{"compound": "GaIr2Ti", "space_group": "#139", "method": "DFT (r2SCAN)", "DOS near E_F (about ±0.4 eV) [states/eV per atom]": 0.251, "Voigt–Reuss–Hill shear modulus [GPa]": 117.2, "VRH Young's modulus [GPa]": 304.5, "elastic modulus C11 [GPa]": 371.2, "elastic modulus C12 [GPa]": 200.5, "elastic modulus C13 [GPa]": 187.1}
{"compound": "In6ZnBa", "space_group": "#123", "system": "neutral indium-site vacancy (next to 3 In and 2 Zn), calculated in a cell of 32 atoms", "method": "AM05", "DOS near E_F (about ±0.4 eV) [states/eV per atom]": 0.325}
{"compound": "Ga2IrBa", "space_group": "#194", "system": "neutral barium-site vacancy, calculated in a cell of 32 atoms", "method": "hybrid DFT (HSE06)", "DOS near E_F (about ±0.4 eV) [states/eV per atom]": 0.505}
{"compound": "ZnRh2Ir", "space_group": "#119", "system": "neutral iridium antisite on the rhodium site (site 1 of 2), calculated in a cell of 32 atoms", "method": "hybrid DFT (HSE06)", "remark": "doubtful: the average over energy may be far from the value at the Fermi level itself, and can even change the other way", "DOS near E_F (about ±0.4 eV) [states/eV per atom]": 0.517}
{"compound": "Al4CoRh2", "space_group": "#123", "system": "neutral cobalt antisite on the rhodium site (site 2 of 2), calculated in a cell of 28 atoms", "method": "DFT (LDA)", "DOS near E_F (about ±0.4 eV) [states/eV per atom]": 0.487}
{"compound": "Ni3PtSi5", "space_group": "#156", "method": "r²SCAN+SOC", "DOS near E_F (about ±0.4 eV) [states/eV per atom]": 0.277}
{"compound": "SnIn3Ag10Sb2", "space_group": "#6", "system": "neutral antimony-site vacancy (next to 5 Ag, 2 In and 2 Sn), calculated in a cell of 32 atoms", "method": "hybrid DFT (HSE06)", "DOS near E_F (about ±0.4 eV) [states/eV per atom]": 0.286}
{"compound": "SnTi2", "space_group": "#194", "system": "calcium-on-tin substitution, on 1 of 12 sublattice sites", "method": "r²SCAN+SOC", "remark": "doubtful: the average over energy may be far from the value at the Fermi level itself, and can even change the other way", "DOS near E_F (about ±0.4 eV) [states/eV per atom]": 0.875}
{"compound": "BiHg4KAs2", "space_group": "#99", "method": "DFT (r2SCAN)", "DOS near E_F (about ±0.4 eV) [states/eV per atom]": 0.330}
{"compound": "Hf2S", "space_group": "P63/mmc", "system": "Sb substituting for Hf, 1 in 16", "method": "AM05", "DOS near E_F (about ±0.4 eV) [states/eV per atom]": 0.505}
{"compound": "kagome iron monogermanide", "method": "DFT-PBEsol", "DOS near E_F (about ±0.4 eV) [states/eV per atom]": 0.864, "spin polarisation near the Fermi level [%]": -55.32, "maximum local spin moment [Bohr magnetons]": 1.327, "experiment": "ordered moment = 1.7 μB (for Fe, roughly)"}
{"compound": "In3RhY3Ge2", "space_group": "#189", "method": "DFT-PBEsol", "DOS near E_F (about ±0.4 eV) [states/eV per atom]": 0.342}
{"compound": "BiInAu4Sb2", "space_group": "#139", "system": "neutral antimony-site vacancy, calculated in a cell of 32 atoms", "method": "DFT (r2SCAN)", "DOS near E_F (about ±0.4 eV) [states/eV per atom]": 0.442}
{"compound": "Al2Au4Mn", "space_group": "#139", "system": "copper-on-manganese substitution, on 1 of 4 sublattice sites", "method": "DFT (LDA)", "DOS near E_F (about ±0.4 eV) [states/eV per atom]": 0.423, "spin polarisation near the Fermi level [%]": -4.98, "net spin magnetic moment per cell [Bohr magnetons]": 2.873, "maximum local spin moment [Bohr magnetons]": 3.255}
{"compound": "IrRuSrSi2", "space_group": "#119", "system": "platinum-on-ruthenium substitution, on 1 of 5 sublattice sites", "method": "OFR2", "DOS near E_F (about ±0.4 eV) [states/eV per atom]": 0.347}
{"compound": "ZnCo3C", "space_group": "#221", "system": "cadmium-on-zinc substitution, 25% Cd doping", "method": "DFT (r2SCAN)", "DOS near E_F (about ±0.4 eV) [states/eV per atom]": 0.821, "spin polarisation near the Fermi level [%]": -62.66, "net spin magnetic moment per cell [Bohr magnetons]": 15.51, "maximum local spin moment [Bohr magnetons]": 1.309}